In3GaP3Sb (Cm) by r²SCAN (remark: without LO-TO splitting) => top zone-centre optical mode 341 1/cm
MgCdIn$_{4}$O$_{8}$ (F$\bar{4}$3m, cubic) by PET-MAD-S 1.6 (machine-learned potential) => cell volume per atom 13 Å³ per atom
Rh$_{5}$Ag (P4/mmm, tetragonal), 4 GPa by r²SCAN => electronic DOS in a window of about ±0.2 eV centered on the Fermi energy 1.253 states/eV per atom
BiTiO$_{3}$ (R$\bar{3}$c, rhombohedral) by LAK => electronic DOS in a window of about ±0.2 eV centered on the Fermi energy 0.369 states/eV per atom
MoGeO$_{2}$ (C2/m, monoclinic), -3% isotropic strain within the (010) plane by r²SCAN => lattice parameter a 4.705 Å, lattice constant b 2.853 Å, cell parameter along the c axis 6.895 Å, ρ$_{calc}$ 7.391 g/cc, average nearest-neighbour interatomic distance 2.039 Å, shortest center-to-vertex distance in the Mo coordination polyhedron 2.084 Å
ZrRuAg$_{2}$ (P4/mmm, tetragonal) by vdW-DF-cx => ΔE$_{f}$ -0.1 eV per atom
MgHgSn2P4 (I-4), +1.6% uniaxial strain along [001], other dimensions held by r²SCAN => calculated E$_{g}$ (direct) 0.866 eV
La$_{4}$S$_{2}$TeSeH$_{4}$ (C2/m, monoclinic), +1.5% equibiaxial strain in (010), other strain components zero by DSH+SOC => calculated bandgap 2.9 eV
ordered Ag$_{2}$Te$_{0.5}$Se$_{0.5}$ (P2$_{1}$, monoclinic) by SCAN+rVV10 => cell volume per atom 21 Å³ per atom
MgPb$_{3}$Sn$_{2}$Se$_{6}$ (P3m1, trigonal) by GGA-PBEsol => lowest q = 0 optical phonon frequency ν$_{opt}$ (minus sign if imaginary) 30.61 1/cm
TaNb$_{2}$AlB$_{8}$ (P6/mmm, hexagonal) by HSE => calculated bandgap 0.0 eV
Eu3Mg2Cu2P4 (P-3m1), on the lattice of Ba3Mg2Cu2P4 by HSE => net magnetic moment μ 1.9 μB per atom
RbCa2TaO5 (Immm) by r²SCAN => cell volume per atom 15 Å³ per atom
VCrPt4 (Pmmm), +1.5% uniaxial strain along [010] by HSE (remark: doubtful: the cells may be in different spin or electronic states, so their differences needn't come from the stated change) => net magnetic moment μ 0.8 μB per atom
antimony pentaselenide (C2/c, monoclinic) by HSE => cell volume per atom 29 Å³ per atom
KAlS$_{2}$ (R$\bar{3}$m, rhombohedral) by SOGGA => cell volume per atom 20 Å³ per atom
Zr$_{2}$GeC (R$\bar{3}$m, rhombohedral) by vdW-DF3-opt1 => electronic DOS in a window of about ±0.2 eV centered on the Fermi energy 0.422 states/eV per atom, Fermi-surface average of v$_{F}$ 5.071 10⁵ m/s
Ag2InO4 (I41/a) by DFT-LDA => calculated bandgap 0.0 eV
Hf$_{6}$Nb$_{2}$CrIn$_{3}$ (Cmmm, orthorhombic) by GGA-PBEsol => lattice parameter a 4.846 Å, lattice constant b 14.52 Å, cell parameter along the c axis 6.723 Å, ρ$_{calc}$ 11.60 g/cc, average nearest-neighbour interatomic distance 2.873 Å
ScTiSi (P4/nmm, tetragonal) by r²SCAN => cell volume per atom 18 Å³ per atom
Fr$_{3}$CsPt$_{2}$H$_{4}$ (Amm2, orthorhombic), -1.5% isotropic strain within the (100) plane by HSE => lowest q = 0 optical phonon frequency ν$_{opt}$ (minus sign if imaginary) 19.50 1/cm
BaAg2AuZn (I4mm) by r²SCAN+rVV10 => electronic DOS in a window of about ±0.2 eV centered on the Fermi energy 0.393 states/eV per atom
BaSr3Zn2 (P4mm), +1% uniaxial strain along [001] by r²SCAN (remark: without LO-TO splitting) => top zone-centre optical mode 112 1/cm
scandium(III) telluride (C2/c, monoclinic), 2 GPa by r²SCAN => cell volume per atom 29 Å³ per atom; vs observed: Sc2Te3 (Fddd) at ambient pressure: volume 29.41 Å³/atom (298 K, diffraction)